First-principles data

tetragonal B4CrMnNb4 (P4/m) by DFT (PBEsol) (remark: without LO-TO splitting) -> top zone-centre optical mode 687 cm^-1
tetragonal BiCeTe (P4/nmm), -1.5% biaxial strain in the (100) plane by HSE06 hybrid DFT -> N(E) within ~0.2 eV of EF 0.118 states/eV per atom, spin polarization near the Fermi level 0.99 %, largest local magnetic moment (spin contribution) 0.982 μB
MnP-type PW, +1.5% uniaxial strain along [010] by MS0 -> calculated band-gap energy 0.00 eV; vs experiment: unstrained PW (Pnma): band gap = 0 eV (a metal, no gap)
SnPd2SbBi2 (Cm) by PET-MAD-S 1.6 (machine-learned potential) (remark: doubtful: it relaxed to a cell whose proportions differ from the given one's by over 8%) -> formation energy from the elements -0.23 eV atom⁻¹
orthorhombic ordered MoGe0.75Sn0.25 (Amm2), at 1 GPa by r2SCAN meta-GGA -> cell volume per atom 20.1 Å3/atom
rhombohedral Cr6V7 (R-3m), +4.5% biaxial strain in the (0001) plane, other dimensions held by DFT (PBEsol) (remark: doubtful: the average over energy may be far from the value at the Fermi level itself, and can even change the other way) -> N(E) within ~0.4 eV of EF 1.107 states/eV per atom
SiO2 (I41/amd) by DFT-LDA -> energy relative to the C2/m phase 21.48 meV per atom
tetragonal Li8Pb (I4/mmm) by vdW-DF-C09 -> frequency of the lowest Γ-point optical mode (negative values denote imaginary frequencies) 106.8 cm^-1
trigonal MnO8Re2 (P-3m1), +1% biaxial strain in the (0001) plane by r2SCAN+rVV10 (remark: not the ground state) -> magnetization M 0.45 μB/atom
tetragonal Pd5Ti3 (P4/mmm), at 5 GPa by r2SCAN meta-GGA -> lattice parameter a 3.245 Å, c-axis length 11.36 Å, density 9.382 g/cm3, ⟨dNN⟩ 2.639 Å, shortest Ti nearest-neighbour distance 2.589 Å, longest center-to-vertex distance in the Ti coordination polyhedron 3.245 Å; vs experiment: Pd5Ti3 (tetragonal tP8, P4/mmm) at ambient pressure: a = 3.263, c = 11.436 Å
Pt2Pd3Ni3 (Pmmm), on the lattice of Fe2Pd3Ni3 by HISS (remark: doubtful: the cell isn't fully relaxed) -> magnetization M 0.50 μB/atom
tetragonal Ba3GeS4 (P4/mmm) by TASK -> hole conductivity effective mass (directional harmonic mean) 0.369 m₀, median of the optical transition energies 5.038 eV
monoclinic ordered BCl0.5Br2.5 (Pm) by rev-vdW-DF2 -> formation energy from the elements -0.77 eV atom⁻¹
tetragonal GePt2V (I4/mmm), on the lattice of VNi2Ge by OFR2 -> magnetization M 0.31 μB/atom
YAgSSe (P21), at 8 GPa by r2SCAN meta-GGA -> me* 0.57 m₀
tetragonal Co2MnNi4Pt (P4/mmm) by DFT (PBEsol) -> S-wave velocity of the polycrystalline material 3.047 km s⁻¹, θD^el 451.9 K
monoclinic B6Ta5Zr (C2/m) by DFT (PBEsol) -> N(E) within ~0.4 eV of EF 0.211 states/eV per atom
orthorhombic AgCo7 (Fmm2), +1% biaxial strain in the (001) plane by PBEsol+DMFT -> largest screened d-shell local moment in the paramagnetic phase 0.935 μB, instantaneous d-shell moment (maximum over sites) 1.653 μB, effective mass enhancement 2.522
Ti4Co3IrSb4 (P-43m) by PET-OMat-S (machine-learned potential) -> frequency of the lowest Γ-point optical mode (negative values denote imaginary frequencies) 97.26 cm^-1
trigonal Ir7Ni2 (P-31m) by r2SCAN meta-GGA -> B0 341 GPa
S3Sb2, 2D slab by TPSS -> ionization potential (IP) 5.54 eV
orthorhombic Al4NiPt4Ru (Amm2) by BEEF-vdW -> formation energy from the elements -0.59 eV atom⁻¹
hexagonal CrNiSb2 (P63/mmc) by HSE06 hybrid DFT (remark: not the ground state) -> cell volume per atom 20.5 Å3/atom
orthorhombic Cd4Co (Ibam) by HSE06 hybrid DFT -> N(E) within ~0.2 eV of EF 0.378 states/eV per atom, spin polarization near the Fermi level -28.86 %, largest local magnetic moment (spin contribution) 1.657 μB